Calculated properties

GaPO$_4$ [C222$_1$, no. 20], -1.6% uniaxial strain parallel to [010]; DFT-PBEsol; lattice constant a: 7.040 Å; lattice constant b: 6.917 Å; lattice constant c: 6.966 Å; density: 3.225 g/cm³; mean distance to the nearest neighbour: 1.589 Å; shortest distance from P to its first shell of neighbours: 1.542 Å [lab value: GaPO4 (C2221): a = 6.988, b = 6.962, c = 6.877 Å (powder, diffraction, on the paper's own axes); unstrained GaPO4 (orthorhombic (pseudotetragonal), C2221): density 3.26 g/cm³ (metastable modification, X-ray density)]
SnSe2, sheet, +1.2% biaxial strain in its plane; HSE06@PBE; electron affinity: 5.17 eV
Ta$_3$Zr$_2$HfN$_6$ [Pmm2, no. 25], under biaxial strain of +0.5% in the (010) plane; r2SCAN+SOC; density of states within about 0.4 eV of the Fermi level: 0.351 states/eV per atom
LiMnRhO4 [Imma], +2% uniaxial strain along [100], other dimensions held; DFT-PBEsol; hole mass (harmonic mean over directions): 1.597 m_e; largest spin moment on one atom: 2.474 μB; energy relative to the unstrained cell: 2.869 meV/atom; uniaxial stress, positive in tension: 4.703 GPa
ZnSiN$_2$ [P3m1, no. 156]; DFT-PBE; elastic constant C13: 76.57 GPa; elastic constant C33: 366.5 GPa; elastic constant C44: 71.72 GPa; Poisson's ratio (Hill average): 0.268; longitudinal speed of sound in a polycrystal: 7.838 km/s; transverse speed of sound in a polycrystal: 4.412 km/s
Pd$_2$Co$_2$Fe$_3$ [R3m, no. 160], -1.2% uniaxial strain parallel to [0001]; DFT (LDA); volume: 11.7 Å³ per atom
In$_4$PN$_3$ [P$\bar{4}$3m, no. 215]; GFN1-xTB (tight binding); volume: 19.6 Å³ per atom
SiGe [P3m1, no. 156], +2% (10$\bar{1}$0) biaxial strain, out-of-plane dimension fixed; DFT-PBEsol (remark: without LO-TO splitting); top optical phonon: 460 cm⁻¹ [lab value: Si0.5Ge0.5 (diamond-type random alloy, Fd-3m): highest zone-centre phonon 490 cm⁻¹ (film, 300 K, Raman scattering)]
Fe$_3$Pt [P4/mmm, no. 123], cell parameters taken from MnFe$_3$; PW91; density of states within about 0.2 eV of the Fermi level: 1.258 states/eV per atom; mean Fermi velocity: 2.564 10⁵ m/s; spin polarisation near the Fermi level: -14.64 %; largest spin moment on one atom: 2.121 μB [lab value: unstrained Fe3Pt (Pm-3m): ordered moment 2.7 μB (for Fe)]
SrPd2As2 [P4/nmm]; MS2 (remark: doubtful: it includes the strain energy of another functional's geometry); energy of formation: -0.80 eV per atom
GeSi3 [Pmn21], +0.75% biaxial strain in the (001) plane; GFN1-xTB (tight binding) (remark: doubtful); mean electron mass: 0.33 electron masses
GaAl3Sb4 [P-4m2], at 8 GPa; optB88-vdW; theoretical smallest direct gap: 1.050 eV
BN [P$\bar{6}$m2, no. 187]; vdW-DF-cx; bulk modulus: 152 GPa [lab value: BN (zinc blende, F-43m): bulk modulus 395 GPa (single crystal, 295 K, x-ray diffraction in diamond anvil cell)]
TlRbYb$_2$S$_2$Se$_2$ [R3m, no. 160], under biaxial strain of -2.4% in the (0001) plane; DFT-PBEsol; lattice constant a: 3.943 Å; lattice constant c: 45.61 Å; density: 6.958 g/cm³; mean distance to the nearest neighbour: 2.844 Å; shortest distance from Tl to its first shell of neighbours: 3.088 Å; longest distance from Tl to its first shell of neighbours: 3.124 Å
MgGePAs [R3m, no. 160]; PBE+D3(BJ); theoretical band gap: 0.00 eV
InBPSb [R3m, no. 160], under 6 GPa; DFT-PBEsol; lowest optical phonon at the zone centre (negative if imaginary): 55.07 cm⁻¹